Relaxed structures from a DFT study of Rh on Li's site in LiNbO3 (R3c)

They can include metastable forms and reference structures, such as a clean host or a free molecule. Learned potentials proposed many of the starting structures, and made any amorphous part.

A periodic cell (Li37Nb38O114Rh, charge +5, atomic moments summing to 2.8 μB), relaxed in r2SCAN with forces of up to 0.13 eV/Å left:
190
Lattice="7.7065 10.3818 4.6279 12.8441 -1.4831 -4.6279 -5.1376 11.8649 -4.6279" pbc="T T T"
Rh 7.706 10.381 -9.095
O 8.339 9.019 -7.807
O 6.209 10.514 -7.808
O 8.568 11.612 -7.807
Li 5.12 8.899 -6.958
Li 10.281 8.883 -6.958
Li 7.715 13.361 -6.957
Nb 10.302 5.941 -6.217
Nb 2.563 10.352 -6.217
Nb 10.252 14.849 -6.217
Nb 7.706 10.381 -6.132
O 12.158 2.984 -5.353
O 9.272 4.58 -5.356
O 6.812 5.746 -5.366
O 4.458 7.483 -5.373
O 9.582 7.494 -5.392
O 6.726 8.995 -5.374
O 11.841 9.018 -5.373
O -0.927 10.225 -5.353
O 4.268 10.202 -5.393
O 9.396 10.226 -5.374
O 1.899 11.927 -5.356
O 6.996 11.923 -5.374
O 12.168 11.924 -5.366
O 9.269 13.449 -5.392
O 4.138 13.473 -5.366
O 6.819 14.643 -5.373
O 11.948 14.638 -5.356
O 11.886 17.936 -5.353
O 11.954 5.743 -5.343
O 1.565 9.022 -5.342
O 9.599 16.379 -5.342
Li 10.285 3.016 -4.658
Li 0.037 11.831 -4.657
Li 12.794 16.298 -4.657
Li 2.563 7.426 -4.613
Li 7.711 7.402 -4.608
Li 12.837 7.406 -4.613
Li 5.123 11.867 -4.608
Li 10.284 11.876 -4.608
Li 7.717 16.312 -4.614
Nb 10.113 0.117 -4.011
Nb -2.388 13.427 -4.01
Nb 15.39 17.599 -4.011
Nb 12.855 4.44 -3.907
Nb 7.747 4.451 -3.932
Nb -0.015 8.892 -3.907
Nb 5.118 8.896 -3.908
Nb 10.284 8.883 -3.908
Nb 2.549 13.309 -3.932
Nb 7.713 13.363 -3.908
Nb 12.819 13.382 -3.932
Nb 10.275 17.812 -3.907
O 10.987 1.512 -3.066
O 3.554 3.097 -3.053
O 8.701 3.066 -3.064
O 13.871 3.068 -3.057
O 11.166 4.243 -3.062
O 6.132 7.544 -3.051
O -1.71 8.7 -3.057
O 8.6 8.715 -3.055
O 5.815 10.44 -3.056
O 10.95 10.437 -3.051
O 16.09 10.428 -3.053
O 0.66 10.454 -3.062
O -1.615 11.974 -3.066
O 8.702 11.989 -3.056
O 0.873 13.177 -3.064
O 6.036 13.163 -3.051
O 13.543 14.9 -3.064
O 11.292 16.447 -3.062
O 3.473 17.619 -3.053
O 13.745 17.656 -3.066
O 10.957 19.377 -3.057
O 8.584 -0.141 -3.03
O 5.801 1.536 -3.042
O 6.024 4.267 -3.043
O 3.256 6.001 -3.045
O 8.39 5.981 -3.043
O 13.518 5.974 -3.034
O 11.276 7.528 -3.044
O 0.983 7.552 -3.034
O 3.449 8.717 -3.043
O 13.724 8.719 -3.045
O 3.554 11.989 -3.043
O 13.842 11.982 -3.044
O 11.174 13.174 -3.043
O 16.318 13.156 -3.042
O -1.847 14.881 -3.03
O 3.252 14.894 -3.044
O 8.392 14.899 -3.043
O 6.137 16.425 -3.045
O 16.38 16.404 -3.031
O 0.997 16.453 -3.042
O 8.616 17.619 -3.034
Li 7.669 1.503 -2.271
Li 10.285 5.927 -2.341
Li 15.351 5.898 -2.315
Li 0.001 6.003 -2.315
Li 5.152 5.968 -2.302
Li 2.559 10.375 -2.34
Li 7.706 10.381 -2.319
Li 12.805 10.376 -2.302
Li 5.161 14.8 -2.302
Li 10.274 14.841 -2.341
Li 15.413 14.789 -2.271
Li 0.035 14.852 -2.271
Li 7.766 19.243 -2.315
Nb 0.105 3.122 -1.77
Nb 17.794 7.428 -1.769
Nb 5.22 20.593 -1.769
Nb 5.178 3.043 -1.662
Nb 15.325 11.861 -1.662
Nb 2.615 16.238 -1.662
Nb 10.296 2.921 -1.634
Nb 2.567 7.416 -1.591
Nb 7.706 7.423 -1.607
Nb 12.844 7.412 -1.591
Nb -0.05 11.867 -1.633
Nb 5.145 11.86 -1.607
Nb 10.268 11.86 -1.607
Nb 7.708 16.315 -1.591
Nb 12.871 16.355 -1.634
O 4.108 1.57 -0.781
O 17.136 11.672 -0.782
O 1.874 17.902 -0.782
O 1.658 2.753 -0.725
O 6.793 2.784 -0.735
O 4.443 4.5 -0.712
O 9.582 4.485 -0.742
O 1.554 6.048 -0.743
O 11.855 6.039 -0.732
O 6.695 6.066 -0.731
O 4.235 7.244 -0.707
O 9.382 7.224 -0.732
O 14.535 7.221 -0.743
O 12.16 8.944 -0.707
O 1.871 8.959 -0.731
O 7.027 8.963 -0.736
O 17.336 8.959 -0.726
O 4.134 10.509 -0.731
O 9.274 10.503 -0.736
O 14.431 10.497 -0.713
O 1.662 11.705 -0.742
O 6.817 11.679 -0.736
O 11.949 11.664 -0.731
O 4.475 13.415 -0.73
O 9.603 13.412 -0.731
O 14.742 13.39 -0.735
O 1.582 14.97 -0.734
O 6.724 14.957 -0.707
O 11.874 14.955 -0.742
O 4.244 16.148 -0.712
O 9.392 16.147 -0.732
O 7.028 17.876 -0.743
O 4.123 19.432 -0.725
Li 5.145 8.925 -0.092
Li 10.248 8.891 -0.093
Li 7.725 13.329 -0.092
Li 2.558 4.504 0.014
Li 7.672 4.451 -0.022
Li 15.37 8.862 0.014
Li 12.858 13.317 -0.022
Li 2.587 13.376 -0.022
Li 5.19 17.779 0.014
Nb 10.246 5.818 0.629
Nb 2.484 10.461 0.629
Nb 10.385 14.863 0.629
Nb 5.139 5.939 0.719
Nb 7.706 10.381 0.696
Nb 12.835 10.379 0.718
Nb 5.142 14.824 0.719
O 3.467 5.748 1.599
O 10.982 7.433 1.58
O 5.838 7.495 1.619
O 3.515 9.019 1.58
O 8.69 9.003 1.569
O 13.839 9.028 1.598
O 6.02 10.22 1.569
O 11.139 10.207 1.619
O 8.409 11.923 1.569
O 6.141 13.441 1.619
O 8.62 14.694 1.58
O 5.812 16.369 1.598
Li 7.721 7.384 2.188
Li 5.102 11.867 2.188
Li 10.294 11.893 2.187
O 6.881 8.935 3.894
O 9.371 10.389 3.895
O 6.866 11.819 3.894

A periodic cell (Li15Nb16O48Rh, charge +6, net moment 4 μB), relaxed in HSE06 with forces of up to 0.21 eV/Å left:
80
Lattice="-5.1376 -8.8986 0 -10.2753 0 0 -5.1376 -2.9662 -9.2559" pbc="T T T"
Rh -5.14 -2.954 -9.045
Nb -17.819 -10.324 -8.555
Nb -15.429 -6.077 -8.576
Nb -10.303 -6.029 -8.579
Nb -12.987 -10.281 -8.542
O -14.811 -4.322 -7.752
O -9.388 -10.66 -7.747
O -12.219 -8.872 -7.66
O -9.246 -7.244 -7.667
O -11.895 -6.17 -7.657
O -6.751 -6.165 -7.673
O -9.604 -4.409 -7.698
O -11.834 -2.809 -7.692
O -6.627 -2.799 -7.742
O -14.512 -10.548 -7.571
O -17.309 -8.881 -7.595
O -14.391 -7.227 -7.63
Li -7.631 -4.513 -7.055
Li -10.3 -8.891 -7.007
Li -12.853 -4.449 -7.041
Li -15.353 -8.81 -6.859
Nb -10.157 -3.172 -6.368
Nb -7.732 -7.457 -6.196
Nb -12.856 -7.377 -6.187
Nb -5.142 -2.955 -6.079
O -13.882 -8.691 -5.352
O -8.63 -3.218 -5.354
O -16.123 -10.412 -5.28
O -10.963 -10.341 -5.298
O -8.75 -8.726 -5.34
O -16.354 -7.711 -5.338
O -11.203 -7.62 -5.304
O -13.456 -5.855 -5.339
O -8.318 -5.901 -5.311
O -11.257 -4.271 -5.327
O -6.111 -4.315 -5.305
O -13.766 -3.136 -5.298
Li -12.947 -10.38 -4.755
Li -15.365 -5.968 -4.776
Li -7.766 -10.312 -4.664
Li -10.261 -5.948 -4.675
Nb -15.402 -8.838 -3.857
Nb -10.389 -8.82 -3.935
Nb -7.697 -4.575 -3.931
Nb -12.729 -4.372 -3.942
O -9.289 -1.329 -3.084
O -11.948 -9.072 -2.97
O -6.77 -9.088 -3.008
O -9.677 -7.367 -2.997
O -14.734 -7.331 -2.997
O -6.704 -5.795 -2.959
O -11.824 -5.714 -3.007
O -9.323 -4.702 -3.005
O -4.167 -4.617 -3
O -7.061 -2.958 -3.028
O -12.161 -2.888 -3
O -4.16 -1.284 -3.017
Li -10.232 -2.982 -2.46
Li -12.811 -7.357 -2.429
Li -7.751 -7.431 -2.43
Li -5.129 -2.934 -2.365
Nb -7.666 -1.67 -1.755
Nb -10.276 -5.919 -1.655
Nb -4.964 -5.787 -1.742
Nb -2.761 -1.411 -1.725
O -13.769 -8.902 -0.653
O -8.328 -8.826 -0.706
O -11.327 -7.245 -0.735
O -13.777 -6.154 -0.69
O -8.632 -6.167 -0.699
O -10.9 -4.369 -0.728
O -5.762 -4.428 -0.7
O -8.761 -2.768 -0.742
O -3.558 -2.756 -0.735
O -6.127 -1.717 -0.731
O -5.958 -7.443 -0.63
O -11.125 -1.42 -0.63
Li -5.177 -0.07 -0.113
Li -7.664 -4.43 -0.015
Li -2.593 -4.373 -0.024

A periodic cell (Li15Nb16O48Rh, charge +5, net moment 3 μB), relaxed in HSE06 with forces of up to 0.10 eV/Å left:
80
Lattice="-5.1376 -8.8986 0 -10.2753 0 0 -5.1376 -2.9662 -9.2559" pbc="T T T"
Rh -5.135 -2.964 -9.049
Nb -17.823 -10.314 -8.573
Nb -12.97 -10.278 -8.567
Nb -15.436 -6.095 -8.566
Nb -10.273 -5.93 -8.515
O -9.388 -10.661 -7.756
O -14.805 -4.333 -7.754
O -12.208 -8.876 -7.663
O -9.244 -7.23 -7.662
O -11.917 -6.183 -7.668
O -6.765 -6.129 -7.67
O -9.667 -4.393 -7.66
O -11.853 -2.785 -7.67
O -6.623 -2.804 -7.749
O -14.486 -10.586 -7.628
O -17.331 -8.854 -7.625
O -14.421 -7.255 -7.621
Li -10.283 -8.865 -7.019
Li -12.806 -4.458 -7.028
Li -7.733 -4.472 -7.025
Li -15.409 -8.9 -6.809
Nb -12.85 -7.381 -6.2
Nb -7.729 -7.433 -6.201
Nb -10.249 -2.972 -6.201
Nb -5.135 -2.964 -6.082
O -16.02 -10.349 -5.349
O -10.952 -10.342 -5.309
O -13.855 -8.699 -5.349
O -8.741 -8.722 -5.345
O -16.369 -7.647 -5.342
O -11.202 -7.621 -5.308
O -13.463 -5.865 -5.342
O -8.344 -5.882 -5.316
O -11.279 -4.29 -5.318
O -6.105 -4.313 -5.297
O -8.627 -3.206 -5.341
O -13.757 -3.131 -5.3
Li -12.92 -10.382 -4.728
Li -17.942 -10.307 -4.724
Li -15.369 -5.996 -4.721
Li -10.273 -5.931 -4.725
Nb -15.408 -8.896 -3.904
Nb -10.372 -8.828 -3.941
Nb -7.714 -4.563 -3.944
Nb -12.732 -4.394 -3.943
O -11.933 -9.08 -2.973
O -6.784 -9.125 -3.049
O -14.78 -7.362 -3.043
O -9.666 -7.37 -3.004
O -6.721 -5.789 -2.968
O -11.825 -5.735 -3.001
O -9.33 -4.691 -3.002
O -4.177 -4.636 -3.02
O -7.057 -2.957 -3.024
O -12.17 -2.922 -2.972
O -9.261 -1.318 -3.045
O -4.174 -1.302 -3.017
Li -7.722 -7.45 -2.448
Li -12.859 -7.378 -2.447
Li -10.234 -2.965 -2.443
Li -5.135 -2.966 -2.327
Nb -10.272 -5.927 -1.663
Nb -4.992 -5.789 -1.745
Nb -7.658 -1.677 -1.745
Nb -2.763 -1.424 -1.745
O -13.752 -8.911 -0.656
O -8.31 -8.831 -0.731
O -5.956 -7.454 -0.652
O -11.303 -7.254 -0.726
O -13.771 -6.183 -0.723
O -8.618 -6.16 -0.718
O -10.903 -4.378 -0.723
O -5.741 -4.444 -0.719
O -8.748 -2.775 -0.728
O -3.564 -2.749 -0.723
O -6.118 -1.71 -0.716
O -11.118 -1.429 -0.65
Li -7.629 -4.411 -0.018
Li -2.636 -4.398 -0.02
Li -5.145 -0.078 -0.02

A periodic cell (Li15Nb16O48Rh, charge +4, net moment 2 μB), relaxed in HSE06 with forces of up to 0.14 eV/Å left:
80
Lattice="-5.1376 -8.8986 0 -10.2753 0 0 -5.1376 -2.9662 -9.2559" pbc="T T T"
Rh -5.111 -2.991 -9.047
Nb -17.835 -10.307 -8.565
Nb -12.928 -10.254 -8.606
Nb -15.463 -6.087 -8.593
Nb -10.27 -5.929 -8.521
O -14.798 -4.348 -7.757
O -6.595 -2.803 -7.779
O -9.383 -10.63 -7.749
O -12.212 -8.853 -7.659
O -9.247 -7.234 -7.664
O -11.913 -6.172 -7.667
O -6.778 -6.136 -7.671
O -9.664 -4.397 -7.66
O -11.849 -2.781 -7.678
O -14.437 -10.606 -7.644
O -17.321 -8.852 -7.627
O -14.425 -7.229 -7.636
Li -10.282 -8.868 -7.01
Li -12.803 -4.457 -7.002
Li -7.729 -4.458 -7.02
Li -15.385 -8.903 -6.826
Nb -12.839 -7.38 -6.197
Nb -7.725 -7.425 -6.198
Nb -10.256 -2.978 -6.201
Nb -5.128 -2.956 -6.097
O -16.02 -10.34 -5.367
O -13.855 -8.697 -5.358
O -13.466 -5.86 -5.351
O -10.945 -10.339 -5.314
O -8.734 -8.723 -5.349
O -16.365 -7.635 -5.343
O -11.204 -7.626 -5.306
O -8.352 -5.879 -5.324
O -11.284 -4.274 -5.322
O -6.11 -4.301 -5.321
O -8.622 -3.2 -5.345
O -13.761 -3.132 -5.301
Li -12.912 -10.373 -4.717
Li -17.937 -10.319 -4.683
Li -15.369 -5.981 -4.676
Li -10.288 -5.925 -4.717
Nb -15.408 -8.896 -3.911
Nb -10.337 -8.857 -3.915
Nb -7.721 -4.547 -3.948
Nb -12.794 -4.413 -3.906
O -6.782 -9.132 -3.064
O -9.251 -1.321 -3.058
O -11.926 -9.08 -2.977
O -14.78 -7.373 -3.046
O -9.647 -7.368 -3.003
O -6.722 -5.77 -2.996
O -11.816 -5.75 -3.01
O -9.334 -4.68 -3.007
O -4.178 -4.689 -3.008
O -12.187 -2.933 -2.978
O -7.044 -2.949 -3.032
O -4.151 -1.296 -3.018
Li -7.675 -7.452 -2.403
Li -12.869 -7.381 -2.435
Li -10.256 -2.944 -2.425
Li -5.103 -2.992 -2.328
Nb -10.281 -5.938 -1.676
Nb -7.657 -1.678 -1.746
Nb -2.699 -1.424 -1.683
Nb -5.063 -5.885 -1.647
O -13.77 -8.918 -0.67
O -8.351 -8.839 -0.733
O -6.041 -7.367 -0.702
O -11.305 -7.255 -0.726
O -13.758 -6.178 -0.725
O -8.627 -6.135 -0.721
O -10.917 -4.389 -0.731
O -5.747 -4.435 -0.718
O -8.734 -2.791 -0.742
O -3.572 -2.755 -0.722
O -6.119 -1.699 -0.712
O -11.156 -1.493 -0.672
Li -7.642 -4.394 -0.009
Li -2.646 -4.411 -0.03
Li -5.137 -0.065 -0.011

A periodic cell (Li15Nb16O48Rh, charge +3, net moment 1 μB), relaxed in HSE06 with forces of up to 0.27 eV/Å left:
80
Lattice="-5.1376 -8.8986 0 -10.2753 0 0 -5.1376 -2.9662 -9.2559" pbc="T T T"
Rh -5.162 -2.932 -9.042
Nb -17.822 -10.358 -8.61
Nb -12.929 -10.288 -8.579
Nb -15.445 -6.046 -8.587
Nb -10.271 -5.926 -8.533
O -9.391 -10.649 -7.778
O -14.776 -4.336 -7.774
O -14.467 -10.587 -7.652
O -17.356 -8.881 -7.652
O -12.207 -8.859 -7.671
O -9.252 -7.229 -7.67
O -11.909 -6.168 -7.673
O -6.768 -6.154 -7.675
O -9.654 -4.394 -7.67
O -11.836 -2.794 -7.668
O -6.673 -2.816 -7.738
O -14.42 -7.22 -7.646
Li -10.271 -8.875 -6.993
Li -12.817 -4.459 -7.004
Li -7.722 -4.47 -7.002
Li -15.412 -8.892 -6.857
Nb -12.829 -7.391 -6.204
Nb -7.727 -7.415 -6.206
Nb -10.254 -2.979 -6.204
Nb -5.141 -2.971 -6.127
O -16.024 -10.35 -5.362
O -13.848 -8.706 -5.366
O -8.735 -8.735 -5.365
O -16.359 -7.645 -5.361
O -13.466 -5.866 -5.357
O -8.621 -3.197 -5.351
O -10.933 -10.35 -5.332
O -11.202 -7.625 -5.324
O -8.333 -5.888 -5.33
O -11.275 -4.284 -5.327
O -6.11 -4.311 -5.318
O -13.766 -3.145 -5.333
Li -12.883 -10.373 -4.656
Li -17.948 -10.334 -4.672
Li -15.382 -5.985 -4.681
Li -10.258 -5.934 -4.702
Nb -15.404 -8.893 -3.92
Nb -10.297 -8.875 -3.914
Nb -7.69 -4.479 -3.907
Nb -12.783 -4.425 -3.924
O -6.774 -9.125 -3.064
O -14.779 -7.358 -3.064
O -9.256 -1.31 -3.06
O -11.901 -9.108 -3.017
O -9.645 -7.362 -3.019
O -11.834 -5.753 -3.011
O -6.721 -5.77 -2.987
O -9.345 -4.676 -3.02
O -4.189 -4.659 -3.034
O -12.188 -2.933 -3.005
O -7.079 -2.936 -3.029
O -4.127 -1.291 -3.02
Li -12.877 -7.442 -2.376
Li -7.687 -7.449 -2.406
Li -10.245 -2.931 -2.396
Li -5.139 -2.938 -2.328
Nb -10.257 -5.913 -1.675
Nb -5.037 -5.842 -1.679
Nb -7.706 -1.541 -1.635
Nb -2.632 -1.444 -1.645
O -8.332 -8.822 -0.753
O -13.588 -8.871 -0.733
O -6.002 -7.359 -0.697
O -11.27 -7.256 -0.737
O -13.754 -6.142 -0.734
O -8.619 -6.14 -0.726
O -10.91 -4.388 -0.733
O -5.748 -4.428 -0.721
O -8.722 -2.807 -0.746
O -3.559 -2.761 -0.725
O -6.093 -1.706 -0.721
O -11.162 -1.543 -0.693
Li -7.652 -4.402 -0.027
Li -2.616 -4.419 -0.006
Li -5.113 -0.065 -0.036

A periodic cell (Li15Nb16O48Rh, charge +2), relaxed in HSE06 with forces of up to 0.32 eV/Å left:
80
Lattice="-5.1376 -8.8986 0 -10.2753 0 0 -5.1376 -2.9662 -9.2559" pbc="T T T"
Rh -5.138 -2.964 -9.015
Nb -17.887 -10.355 -8.588
Nb -12.901 -10.314 -8.585
Nb -15.436 -6.016 -8.585
Nb -10.272 -5.929 -8.543
O -14.461 -10.594 -7.666
O -9.391 -10.594 -7.734
O -17.349 -8.873 -7.659
O -12.212 -8.869 -7.669
O -14.424 -7.229 -7.66
O -9.258 -7.232 -7.672
O -11.911 -6.168 -7.677
O -6.765 -6.146 -7.677
O -14.748 -4.366 -7.729
O -9.655 -4.401 -7.671
O -11.845 -2.783 -7.672
O -6.682 -2.84 -7.727
Li -10.275 -8.875 -6.982
Li -12.814 -4.456 -6.984
Li -7.724 -4.467 -6.983
Li -15.408 -8.899 -6.881
Nb -12.835 -7.395 -6.212
Nb -7.724 -7.413 -6.211
Nb -10.266 -2.978 -6.212
Nb -5.136 -2.963 -6.137
O -16.032 -10.345 -5.367
O -13.852 -8.709 -5.367
O -8.73 -8.727 -5.362
O -16.36 -7.635 -5.357
O -13.471 -5.872 -5.361
O -8.629 -3.192 -5.353
O -10.937 -10.348 -5.329
O -11.208 -7.628 -5.333
O -8.338 -5.884 -5.342
O -11.283 -4.279 -5.342
O -6.113 -4.298 -5.322
O -13.77 -3.143 -5.32
Li -12.883 -10.373 -4.654
Li -17.954 -10.341 -4.655
Li -15.39 -5.968 -4.652
Li -10.272 -5.928 -4.68
Nb -15.409 -8.895 -3.917
Nb -10.292 -8.884 -3.906
Nb -7.703 -4.468 -3.906
Nb -12.821 -4.434 -3.906
O -6.78 -9.124 -3.065
O -14.78 -7.366 -3.058
O -9.264 -1.312 -3.059
O -11.91 -9.104 -3.014
O -9.642 -7.37 -3.02
O -11.836 -5.759 -3.019
O -6.718 -5.764 -3.006
O -9.345 -4.672 -3.022
O -4.195 -4.67 -3.032
O -12.197 -2.934 -3.009
O -7.078 -2.932 -3.028
O -4.139 -1.3 -3.028
Li -12.873 -7.417 -2.372
Li -7.682 -7.445 -2.372
Li -10.258 -2.938 -2.376
Li -5.135 -2.964 -2.329
Nb -10.273 -5.926 -1.648
Nb -5.093 -5.906 -1.63
Nb -7.711 -1.527 -1.63
Nb -2.609 -1.452 -1.63
O -8.35 -8.838 -0.752
O -8.722 -2.81 -0.75
O -13.582 -8.888 -0.711
O -6.063 -7.317 -0.713
O -11.285 -7.249 -0.73
O -13.759 -6.143 -0.74
O -8.635 -6.142 -0.72
O -10.912 -4.401 -0.728
O -5.757 -4.423 -0.728
O -3.57 -2.771 -0.73
O -6.097 -1.7 -0.72
O -11.186 -1.591 -0.708
Li -7.667 -4.417 -0.025
Li -2.609 -4.424 -0.021
Li -5.13 -0.041 -0.025

A periodic cell (Li15Nb16O48Rh, charge +1, net moment 1 μB), relaxed in HSE06 with forces of up to 0.18 eV/Å left:
80
Lattice="-5.1376 -8.8986 0 -10.2753 0 0 -5.1376 -2.9662 -9.2559" pbc="T T T"
Rh -5.125 -2.996 -9.008
Nb -17.914 -10.357 -8.585
Nb -12.858 -10.362 -8.574
Nb -15.384 -5.975 -8.522
Nb -10.268 -5.939 -8.549
O -14.467 -10.614 -7.679
O -9.379 -10.588 -7.702
O -17.346 -8.876 -7.656
O -12.191 -8.906 -7.656
O -14.4 -7.294 -7.671
O -9.256 -7.239 -7.672
O -11.902 -6.186 -7.669
O -6.755 -6.154 -7.668
O -9.654 -4.414 -7.666
O -6.712 -2.87 -7.681
O -11.853 -2.789 -7.669
O -14.693 -4.538 -7.509
Li -10.265 -8.882 -6.955
Li -7.727 -4.479 -6.962
Li -15.395 -8.918 -6.931
Li -12.763 -4.479 -6.946
Nb -12.84 -7.417 -6.219
Nb -7.707 -7.41 -6.219
Nb -10.271 -2.966 -6.23
Nb -5.119 -2.983 -6.154
O -16.036 -10.345 -5.365
O -13.849 -8.732 -5.359
O -8.715 -8.723 -5.357
O -8.342 -5.881 -5.358
O -11.286 -4.278 -5.354
O -8.638 -3.186 -5.353
O -10.918 -10.362 -5.329
O -16.354 -7.629 -5.346
O -11.204 -7.647 -5.338
O -13.456 -5.908 -5.338
O -6.123 -4.284 -5.307
O -13.764 -3.138 -5.299
Li -12.862 -10.383 -4.66
Li -17.957 -10.34 -4.656
Li -15.394 -5.946 -4.654
Li -10.28 -5.933 -4.67
Nb -15.402 -8.896 -3.913
Nb -10.28 -8.888 -3.904
Nb -7.714 -4.457 -3.914
Nb -12.819 -4.435 -3.906
O -6.772 -9.125 -3.056
O -11.908 -9.111 -3.014
O -14.777 -7.371 -3.047
O -9.638 -7.382 -3.023
O -11.843 -5.766 -3.03
O -6.715 -5.751 -3.046
O -9.352 -4.673 -3.023
O -4.198 -4.661 -3.048
O -12.184 -2.941 -3.004
O -7.079 -2.932 -3.025
O -9.267 -1.316 -3.047
O -4.128 -1.307 -3.028
Li -12.853 -7.398 -2.378
Li -7.682 -7.419 -2.36
Li -5.132 -2.965 -2.346
Li -10.257 -2.945 -2.329
Nb -10.278 -5.913 -1.613
Nb -5.121 -5.892 -1.636
Nb -7.697 -1.524 -1.623
Nb -2.591 -1.468 -1.624
O -6.215 -7.16 -0.79
O -13.547 -8.896 -0.713
O -8.348 -8.854 -0.745
O -11.302 -7.255 -0.729
O -13.783 -6.153 -0.724
O -8.676 -6.142 -0.689
O -10.917 -4.417 -0.712
O -5.756 -4.385 -0.741
O -8.717 -2.81 -0.728
O -3.564 -2.78 -0.728
O -11.186 -1.651 -0.716
O -6.088 -1.689 -0.712
Li -7.686 -4.446 -0.015
Li -2.578 -4.425 -0.019
Li -5.124 -0.01 -0.017

A periodic cell (Li15Nb16O48Rh, net moment 2 μB), relaxed in HSE06 with forces of up to 0.10 eV/Å left:
80
Lattice="-5.1376 -8.8986 0 -10.2753 0 0 -5.1376 -2.9662 -9.2559" pbc="T T T"
Rh -5.154 -2.972 -9.041
Nb -10.267 -5.935 -8.558
Nb -17.98 -10.358 -8.542
Nb -12.842 -10.405 -8.548
Nb -15.384 -5.935 -8.546
O -14.5 -10.61 -7.68
O -12.193 -8.908 -7.659
O -17.318 -8.843 -7.672
O -14.394 -7.271 -7.682
O -9.252 -7.232 -7.671
O -11.9 -6.181 -7.674
O -6.744 -6.129 -7.666
O -9.657 -4.418 -7.664
O -11.869 -2.788 -7.662
O -9.306 -10.48 -7.545
O -14.68 -4.498 -7.541
O -6.827 -2.844 -7.532
Li -15.394 -8.904 -6.979
Li -10.276 -8.848 -6.924
Li -12.768 -4.475 -6.943
Li -7.747 -4.494 -6.922
Nb -12.85 -7.426 -6.24
Nb -7.687 -7.415 -6.237
Nb -5.135 -2.97 -6.188
Nb -10.277 -2.949 -6.241
O -16.053 -10.342 -5.358
O -13.85 -8.739 -5.364
O -8.698 -8.707 -5.35
O -11.203 -7.645 -5.359
O -8.328 -5.88 -5.37
O -11.297 -4.281 -5.372
O -10.918 -10.357 -5.317
O -16.341 -7.623 -5.344
O -13.466 -5.92 -5.35
O -6.119 -4.284 -5.307
O -13.787 -3.164 -5.299
O -8.665 -3.185 -5.337
Li -17.978 -10.361 -4.664
Li -12.85 -10.387 -4.663
Li -15.396 -5.934 -4.656
Li -10.272 -5.929 -4.67
Nb -15.405 -8.899 -3.914
Nb -10.275 -8.89 -3.921
Nb -7.706 -4.458 -3.915
Nb -12.822 -4.449 -3.923
O -11.903 -9.114 -3.044
O -6.771 -9.124 -3.049
O -14.769 -7.385 -3.039
O -9.631 -7.384 -3.036
O -11.841 -5.769 -3.039
O -6.712 -5.764 -3.042
O -9.341 -4.668 -3.038
O -4.201 -4.679 -3.045
O -12.199 -2.946 -3.038
O -7.065 -2.933 -3.037
O -9.269 -1.317 -3.045
O -4.132 -1.317 -3.045
Li -5.13 -2.975 -2.36
Li -12.827 -7.411 -2.343
Li -7.695 -7.42 -2.341
Li -10.266 -2.969 -2.335
Nb -10.271 -5.933 -1.593
Nb -5.122 -5.901 -1.63
Nb -7.685 -1.502 -1.627
Nb -2.6 -1.488 -1.633
O -13.376 -8.842 -0.765
O -6.217 -7.171 -0.781
O -11.247 -1.806 -0.767
O -8.345 -8.87 -0.727
O -11.271 -7.235 -0.712
O -13.783 -6.144 -0.712
O -8.661 -6.147 -0.692
O -10.903 -4.43 -0.705
O -5.77 -4.404 -0.738
O -8.709 -2.796 -0.729
O -3.587 -2.803 -0.741
O -6.067 -1.704 -0.722
Li -10.279 -8.89 -0.017
Li -7.706 -4.455 -0.017
Li -12.83 -4.43 -0.018

A periodic cell (Li15Nb16O48Rh, charge -1, net moment 1 μB), relaxed in HSE06 with forces of up to 0.21 eV/Å left:
80
Lattice="-5.1376 -8.8986 0 -10.2753 0 0 -5.1376 -2.9662 -9.2559" pbc="T T T"
Li -12.826 -7.462 -9.235
Li -17.897 -7.332 -9.249
Nb -18.086 -10.359 -8.645
Nb -12.85 -10.411 -8.507
Nb -10.277 -5.961 -8.533
Nb -15.396 -5.884 -8.531
O -14.531 -10.579 -7.66
O -14.416 -7.229 -7.656
O -11.923 -6.155 -7.657
O -6.756 -6.135 -7.661
O -9.679 -4.409 -7.664
O -11.885 -2.722 -7.664
O -9.388 -10.517 -7.558
O -12.221 -8.881 -7.626
O -17.376 -8.829 -7.645
O -9.288 -7.228 -7.604
O -14.745 -4.413 -7.614
O -6.81 -2.805 -7.518
Li -15.432 -8.902 -7.027
Li -12.825 -4.406 -6.975
Li -10.307 -8.87 -6.884
Li -7.747 -4.477 -6.926
Nb -7.67 -7.476 -6.255
Nb -10.31 -2.94 -6.263
Nb -12.859 -7.412 -6.224
Nb -5.151 -2.948 -6.234
O -8.317 -5.894 -5.363
O -11.32 -4.268 -5.386
O -16.066 -10.336 -5.323
O -10.903 -10.34 -5.312
O -13.849 -8.74 -5.346
O -8.698 -8.722 -5.318
O -16.335 -7.626 -5.323
O -11.218 -7.631 -5.336
O -13.497 -5.913 -5.335
O -6.136 -4.279 -5.342
O -13.801 -3.182 -5.314
O -8.692 -3.185 -5.345
Li -10.286 -5.924 -4.655
Li -7.698 -1.508 -4.697
Li -5.146 -5.903 -4.624
Li -2.582 -1.498 -4.623
Nb -7.708 -4.523 -3.962
Nb -15.404 -8.923 -3.918
Nb -10.251 -8.89 -3.899
Nb -12.832 -4.439 -3.927
O -11.892 -9.128 -3.055
O -11.819 -5.76 -3.086
O -6.661 -5.747 -3.058
O -7.035 -2.953 -3.072
O -6.76 -9.103 -3.014
O -14.728 -7.416 -3.02
O -9.623 -7.377 -3.012
O -9.327 -4.67 -3.04
O -4.191 -4.705 -3.03
O -12.216 -2.929 -3.03
O -9.263 -1.337 -3.036
O -4.122 -1.317 -3.022
Li -12.735 -7.43 -2.416
Li -7.692 -7.383 -2.357
Li -10.287 -2.988 -2.322
Li -5.092 -3.016 -2.344
Nb -7.629 -1.624 -1.685
Nb -5.034 -5.965 -1.565
Nb -10.288 -5.897 -1.578
Nb -2.576 -1.477 -1.571
O -6.471 -7.079 -0.794
O -6.021 -1.767 -0.757
O -13.217 -8.932 -0.736
O -8.38 -8.887 -0.675
O -11.277 -7.215 -0.731
O -13.598 -5.915 -0.734
O -5.729 -4.455 -0.657
O -10.909 -4.351 -0.737
O -8.689 -2.809 -0.719
O -3.55 -2.801 -0.695
O -11.217 -1.712 -0.719
O -8.743 -6.085 -0.621
Rh -15.139 -8.291 -0.518
Li -10.341 -8.879 -0.006
